* cubic Zr3SnO8 [P-43m, no. 215], Ga(Sn) center, 1 in 4: DFT-HSE06 theoretical widest gap in the density of states around E_F 5.439 eV, theoretical energy gap between occupied and unoccupied states 0.000 eV, cell spin magnetic moment 1 μ_B, maximum site-projected spin moment 0.092 μ_B
* α-PbO2-type SnO2, H(O) center, 1 in 16: r²SCAN+SOC theoretical widest gap in the density of states around E_F 2.513 eV, theoretical energy gap between occupied and unoccupied states 0.000 eV [observed: SnO2 (Pbcn): band gap 3.74 eV (film, optical transmission)]
* orthorhombic Cs2ZnS2 [Ibam, no. 72], neutral V(Cs) center, 30-atom cell: DFT-HSE06 theoretical widest gap in the density of states around E_F 2.957 eV, theoretical energy gap between occupied and unoccupied states 0.548 eV, cell spin magnetic moment 1 μ_B, maximum site-projected spin moment 0.295 μ_B
* beta-GaS [P63/mmc], Ge substituting for Ga, 1 in 16: DFT (LDA) theoretical widest gap in the density of states around E_F 0.592 eV, theoretical energy gap between occupied and unoccupied states 0.000 eV [observed: undoped GaS (P63/mmc): band gap 2.5 eV]
* orthorhombic UPbO4 [Pbcm, no. 57], S(O) center (2-fold site), 6.25% S: DFT-HSE06 theoretical widest gap in the density of states around E_F 2.982 eV, theoretical energy gap between occupied and unoccupied states 2.982 eV
* monoclinic W4S7Te [Pm, no. 6], Se(S) center (site 7 of 7), 1 in 28: HSE06+D3(BJ) theoretical widest gap in the density of states around E_F 1.271 eV, theoretical energy gap between occupied and unoccupied states 1.271 eV
* Tl3TaS3Se [R3m], Cd substituting for Tl, 1 in 12: DFT-r2SCAN theoretical widest gap in the density of states around E_F 1.321 eV, theoretical energy gap between occupied and unoccupied states 0.280 eV
* monoclinic Mg3Zn4O7 [C2/m, no. 12], neutral Mg(Zn) center (site 1 of 2), 42-atom cell: DFT-r2SCAN theoretical widest gap in the density of states around E_F 3.039 eV, theoretical energy gap between occupied and unoccupied states 3.039 eV